Computed values

[hybrid DFT (HSE06)] tetragonal Cu2CdSiS4 [I-42m]: calculated least direct gap = 2.30 eV, calculated band gap with spin-orbit coupling = 2.29 eV, density = 4.23 g/cm³, energy above competing phases = -28 meV/atom; vs experiment: Cu2CdSiS4 (Pmn21): optical gap = 2.52 eV (at an unstated temperature, by diffuse reflectance spectroscopy); Cu2CdSiS4 (orthorhombic, Pmn21): band gap = 2.45 eV, density = 4.27 g/cm³ (X-ray density)
[DFT (r2SCAN)] B8 AlAs(10-11) surface: surface energy = 0.45 J/m2
[r2SCAN+rVV10] trigonal KYZn4P4 [P-3m1]: shear modulus = 43 GPa, Young's modulus = 107 GPa
[DFT (r2SCAN)] rhombohedral BaPbF6 [R-3], interstitial sodium (remark: may include the filling of a band): binding energy of one added Na atom = 2.05 eV, voltage for one added Na atom = 2.05 V
[hybrid DFT (HSE06)] trigonal K2TcO3F3 [P3m1]: calculated least direct gap = 4.52 eV
[hybrid DFT (HSE06)] trigonal La7ScTi8Sb8O48 [P312]: calculated band gap = 4.68 eV
[DFT (r2SCAN)] monoclinic YbNb8C6As4 [P2/m]: net moment = 0.00 μB/atom
[hybrid DFT (HSE06)] BiGaO4 [P2/c]: calculated least direct gap = 1.17 eV